Simulation summary

When CoMnLa (Imma, #74) ((001) plane strained biaxially by +1.5%) is calculated with LDA (VWN), the net moment is 1.0 μB per atom.

We ran vdW-DF-cx on ordered Ga0.5Al0.5N (Cm, #8) and found that its computed band gap is 2.9 eV.

We ran r2SCAN on ScBN2 (Cm, #8) (remark: doubtful: it includes the strain energy of another functional's geometry) and found that its energy of formation is -1.2 eV per atom.

When Al2GaCu2 (P3m1, #156) is calculated with LAK, the density of states within about 0.2 eV of the Fermi level is 0.245 states/eV per atom.

We ran PBE on cubic TiO2 (Fm-3m, #225) and found that its energy relative to the rutile structure is 257.8 meV/atom.

We ran PBE+SOC on a sheet of WTe2 (+1.5% biaxial strain in its plane) and found that its electron affinity is 3.9 eV.

In the lab, AlN (F-43m) shows a smallest direct gap of 5.93 eV (film, spectroscopic ellipsometry). We ran HSE06@PBE on zinc-blende AlN ((110) plane strained biaxially by +0.8%) and found that its computed smallest direct gap is 5.168 eV.

We ran WC on ordered Ge0.5Si0.5O2 (Cmmm, #65) (remark: without LO-TO splitting) and found that its top optical phonon is 869 cm⁻¹.

When Ag3W4 (Fmm2, #42) is calculated with r2SCAN, the energy of formation is 0.4 eV per atom.

When ordered Hf0.25Zr0.25Ti0.5O2 (Cmm2, #35) is calculated with GW (G0W0@PBEsol), the computed smallest direct gap is 4.081 eV.

When ordered Ga0.5Al0.5P0.375As0.625 (Pm, #6) ([010] axis strained uniaxially by -1.6%) is calculated with PBEsol, the volume is 22 Å³ per atom.

When CuAl (R-3m, #166) ([0001] axis strained uniaxially by +1.2%) is calculated with PW91, the density of states within about 0.2 eV of the Fermi level is 0.302 states/eV per atom, the mean Fermi velocity is 9.668 10⁵ m/s, the energy relative to the unstrained cell is 1.397 meV/atom and the uniaxial stress, positive in tension is 2.652 GPa.

When Ga6P5As (Pmm2, #25) ((100) plane strained biaxially by +1.6%) is calculated with PBE, the lattice constant a is 3.894 Å, the lattice constant b is 11.95 Å, the lattice constant c is 5.623 Å, the density is 4.111 g/cm³, the mean distance to the nearest neighbour is 2.408 Å and the shortest distance from P to its first shell of neighbours is 2.398 Å.

In experiments on unstrained CdS (wurtzite, P63mc), the bulk modulus is 62.7 GPa. We ran MACE-MPA-0+D3(BJ) (machine-learned potential) on CdS (P63mc, #186) (at the lattice parameters of CdSe) and found that its bulk modulus is 28 GPa.

When Pb3CGe2 (I-4m2, #119) is calculated with PET-OMAD-S (machine-learned potential), the volume is 27 Å³ per atom.

When ordered GaTe0.5Se0.5 (P3m1, #156) is calculated with PBE+rVV10L (remark: doubtful: it includes the strain energy of another functional's geometry), the energy of formation is -0.4 eV per atom.

We ran PET-OMAD-S (machine-learned potential) on Na3BrI2 (P-3m1, #164) and found that its volume is 31 Å³ per atom.

When ordered MoS0.25Se0.75Te (Pm, #6) is calculated with r²SCAN+rVV10, the volume is 23 Å³ per atom.

When CoMnB4 (Pmm2, #25) ((001) plane strained biaxially by +2.4%) is calculated with revPBE, the density of states within about 0.2 eV of the Fermi level is 0.266 states/eV per atom.

When Ti2PbSrO6 (Amm2, #38) ((001) plane strained biaxially by -1%) is calculated with PBEsol, the hole mass (harmonic mean over directions) is 0.689 m_e, the energy relative to the unstrained cell is 1.878 meV/atom and the mean in-plane stress, positive in tension is -2.400 GPa.

In the lab, Mg0.25Zn0.75O (alloy, P63mc) shows a band gap of 3.83 eV (film, optical absorption). We ran PBE+D3(BJ) on ordered Mg0.25Zn0.75O (C2/m, #12) and found that its computed band gap is 1.8 eV.

We ran r2SCAN on In3ClBr2 (P-6m2) (remark: doubtful) and found that its mean electron mass is 0.43 electron masses.

When Co3NiPt (P3m1, #156) (at the lattice parameters of PtNiAl3) is calculated with AM05, the spin polarisation near the Fermi level is -81.86 % and the largest spin moment on one atom is 1.915 μB.

Measurements on unstrained SrF2 (Fm-3m) find a volume of 15.54 Å³/atom (diffraction). When cubic SrF2 ((110) plane strained biaxially by -1.6%) is calculated with MACE-MPA-0 (machine-learned potential), the volume is 17 Å³ per atom.

We ran rigid-ion Morse (force field) on ordered Zr0.25Ti0.75O2 (P2/m, #10) ((010) plane strained biaxially by -2%) and found that its volume is 11 Å³ per atom.

Measurements on GeSe (Pnma) find a band gap of 1.0 eV (single crystal, optical absorption). When orthorhombic GeSe is calculated with rev-vdW-DF2, the computed band gap is 0.6 eV.

We ran rev-vdW-DF2 on GaBNSb (Pmm2, #25) (at the lattice parameters of AlBNSb) and found that its computed band gap is 0.0 eV.

We ran PBE0 on CoFeCr2O6 (R3, #146) ((11-20) plane strained biaxially by +1%) and found that its largest spin moment on one atom is 4.026 μB.

We ran HSE06 on TiBr2 (Fm-3m, #225) and found that its net moment is 0.7 μB per atom.

We ran PBEsol on WTaGe2 (P4/mmm, #123) and found that its volume is 17 Å³ per atom.

When TaAgCs2S4 (Fddd, #70) (+3% strain along the [100] axis, no transverse cell relaxation) is calculated with AM05, the mean electron mass is 2.43 electron masses.

We ran PBE on a sheet of GeS (+3% biaxial strain in its plane) and found that its lowest optical phonon at the zone centre (negative if imaginary) is 90.68 cm⁻¹.